Comparing methods with experiment: volume

C6H7NO5 (P-1): calculated: r2SCAN+rVV10 8.67 Å³/atom | experiment: 9.39 Å³/atom (273 K, diffraction)
CaFeF5 (P21/c): calculated: r2SCAN+U 14.2 Å³/atom; PBE+U 14.76 Å³/atom; r2SCAN 14.16 Å³/atom | experiment: 14.11 Å³/atom (diffraction)
K2UTe3 (C2/m): calculated: PBE 38.85 Å³/atom; r2SCAN+rVV10 37.33 Å³/atom | experiment: 37.38 Å³/atom (diffraction)
C6H10N4O4 (P-1): calculated: r2SCAN+rVV10 8.52 Å³/atom | experiment: 9.37 Å³/atom (293 K, diffraction)